Calculated properties

Experimentally, unstrained Li2Ga (Cmcm) has a volume of 15.83 Å³/atom (diffraction).
Task: estimate the DFT (r2SCAN) result for Li2Ga (space group Cmcm) (+0.5% isotropic strain within the (010) plane) (remark: doubtful).
Answer: volume 15.2 Å³ per atom

Task: estimate the RPBE result for ordered Sn0.5Si0.5O2 (space group F-43m).
Answer: volume 23.3 Å³ per atom

Q: What does AM05 give for LiCaSn (space group P-6m2)?
A: The volume is 24.5 Å³ per atom.

Task: estimate the DFT-PBEsol result for ordered Ga0.5Al1.5O3 (space group R3) (uniaxial strain ∥ [0001]: +3%).
Answer: volume 9.0 Å³ per atom

Q: What does rSCAN give for Li2NbSe2 (space group P-4m2)?
A: The volume is 20.5 Å³ per atom.

As measured, In2Ge2O7 (C2/m) has a volume of 12.73 Å³/atom (300 K, diffraction).
Task: estimate the RPBE result for pyrochlore indium germanate.
Answer: volume 11.2 Å³ per atom

Q: What does DFT-PBE give for GeSi5N8 (space group Pm) (-1.5% biaxial strain in the (001) plane)?
A: The volume is 10.7 Å³ per atom.

Task: estimate the DFT-PBEsol result for ThCr2Si2-type BaRh2As2 (uniaxial strain ∥ [100]: -1%).
Answer: volume 20.8 Å³ per atom

Task: estimate the DFT-PBE result for BaAl2SnO6 (space group R32) (at 1.5 GPa).
Answer: volume 11.4 Å³ per atom

Task: estimate the PET-MAD-S 1.6 (machine-learned potential) result for Ti4AlC2Bi (space group P-6m2).
Answer: volume 15.0 Å³ per atom

Q: What does MACE-MPA-0 (machine-learned potential) give for Hf4CrN5 (space group I4/m) (-3% biaxial strain in the (001) plane)?
A: The volume is 10.8 Å³ per atom.

Measurements on unstrained ZnTe (P63mc) find a volume of 27.59 Å³/atom (diffraction).
Task: estimate the DFT (r2SCAN) result for hexagonal zinc telluride (space group P63mc) (+3% isotropic strain within the (0001) plane).
Answer: volume 29.7 Å³ per atom

In the lab, TiCl4 (P21/c) shows a volume of 29.62 Å³/atom (150 K, diffraction).
Task: estimate the DFT (LDA) result for titanium tetrachloride (space group P2/c).
Answer: volume 22.1 Å³ per atom

Task: estimate the DFT (LDA) result for CuZn2InSe4 (space group I-42m) (at 2 GPa).
Answer: volume 22.1 Å³ per atom

Task: estimate the PET-OMat-S (machine-learned potential) result for ThLa (space group Pm-3m).
Answer: volume 34.6 Å³ per atom

Q: What does rigid-ion Morse (force field) give for Ba3ZrTi2O9 (space group P4mm) (remark: doubtful)?
A: The volume is 13.5 Å³ per atom.